How well do first-principles methods describe C5H4O3 (P212121)?

Volume. Calculations give 9.69 Å³/atom with r²SCAN+rVV10. In the lab it is 10.24 Å³/atom (100 K, diffraction).